When ilmenite-type ZnSnO3 (R-3) (+2.4% uniaxial strain along [0001]) is calculated with HSE06 hybrid DFT, the theoretical bandgap is 3.4 eV. In the lab, unstrained ZnSnO3 (R-3) shows an optical gap of 3.7 eV (at an unstated temperature, by optical absorption).
We ran HSE06 hybrid DFT on yavapaiite-type BaHfO8P2 and found that its theoretical bandgap is 6.8 eV.
When Ga4HfMo2Ti5 (No. 12) (+0.8% biaxial strain parallel to (001)) is calculated with HSE06 hybrid DFT, the theoretical bandgap is 0.0 eV.
We ran HSE06 hybrid DFT on zinc silicon nitride (No. 160) (5 GPa) and found that its theoretical bandgap is 2.2 eV.
We ran PBEsol+DMFT on Fe4MnSc (No. 216) and found that its theoretical bandgap is 0.0 eV.
When AlGaHgSe2 (No. 12) is calculated with DD-RSH-CAM, the theoretical bandgap is 2.0 eV.
We ran r2SCAN meta-GGA on Al3Au4 (No. 139) and found that its theoretical bandgap is 0.0 eV.
When silver aluminate (No. 194) (+1.5% biaxial strain parallel to (11-20)) is calculated with optB88-vdW, the theoretical bandgap is 1.4 eV. Experimentally, unstrained AgAlO2 (Pna21) has a band gap of 2.8 eV (powder).
When Cl2SSeY2 (No. 25) is calculated with HSE06+D3, the theoretical bandgap is 3.6 eV.
We ran HISS on AuNiP2Sr2 (No. 187) and found that its theoretical bandgap is 0.0 eV.
When Cu2SnCl6 (R3) (-1.5% biaxial strain in the (0001) plane) is calculated with GGA-PBEsol, the theoretical bandgap is 0.8 eV.
When Al3Ca2Zn (No. 166) is calculated with rev-vdW-DF2, the theoretical bandgap is 0.0 eV.
We ran rSCAN on BBe2F2FrO3 (No. 155) (ε_biax = +2% in the (0001) plane, all other strains zero) and found that its theoretical bandgap is 6.0 eV.
We ran TASK on RbKSb2S4 (C2) (-0.8% biaxial strain in the (001) plane) and found that its theoretical bandgap is 2.7 eV.
When HfTiSi (P-62m) is calculated with GAM, the theoretical bandgap is 0.0 eV.
We ran HSE06 hybrid DFT on LaSn2 (P-3m1) and found that its theoretical bandgap is 0.0 eV.
When Ru2GeAl (P4/mmm) (on the lattice of Ru2GeSn) is calculated with GGA-PBEsol, the theoretical bandgap is 0.0 eV.
We ran revM11 on Au2Bi2Cs3Rb (No. 6) and found that its theoretical bandgap is 4.7 eV.
We ran HSE06+D3(BJ) on copper gallium diselenide (No. 6) (0.5 GPa) (remark: doubtful) and found that its theoretical bandgap is 0.9 eV. Experimentally, CuGaSe2 (chalcopyrite, I-42d) at ambient pressure has a band gap of 1.68 eV (300 K).
When HfMgO6Sc2 (No. 148) is calculated with r2SCAN-L, the theoretical bandgap is 4.8 eV.
When Al4Ba2Eu2Ga3In (No. 107) is calculated with HSE06 hybrid DFT, the theoretical bandgap is 0.0 eV.
We ran DD-r2SCANH on CuNbO3 (No. 12) (+2.4% biaxial strain parallel to (001)) and found that its theoretical bandgap is 2.4 eV. Experiment gives unstrained CuNbO3 (C2/m) a band gap of 1.89 eV (powder, diffuse reflectance).
When Ti4NbCo (P4/mmm) (+4.5% shear strain between [001] and [100]) is calculated with HSEsol, the theoretical bandgap is 0.0 eV.
We ran HSE12s on As3CuO8 (No. 12) (remark: doubtful: it relaxed to a cell whose proportions differ from the given one's by over 8%) and found that its theoretical bandgap is 2.2 eV.
When Al3Ca4GaO10 (No. 12) is calculated with HSE06 hybrid DFT, the theoretical bandgap is 5.1 eV.
We ran HSE06 hybrid DFT on Al6As2P3Sb (No. 156) (using the Ga6P3As2Sb cell parameters) and found that its theoretical bandgap is 1.0 eV.
We ran HSE06 hybrid DFT on MgIn2Te4 (I-42m) and found that its theoretical bandgap is 1.5 eV.
We ran HSE06 hybrid DFT on CsF6LiPd (No. 149) and found that its theoretical bandgap is 4.7 eV.
We ran HSE06 hybrid DFT on indium (No. 166) and found that its theoretical bandgap is 0.0 eV. Measurements on In (I4/mmm) find a band gap of 0 eV (a metal, no gap).
We ran HSE06 hybrid DFT on zinc metasilicate (No. 38) and found that its theoretical bandgap is 4.9 eV.
When HI2K (No. 140) (+1.5% biaxial strain parallel to (001)) is calculated with vdW-DF3-opt1, the theoretical bandgap is 3.7 eV.
We ran DFT-LDA on ZrWNb2 (Fm-3m) and found that its theoretical bandgap is 0.0 eV.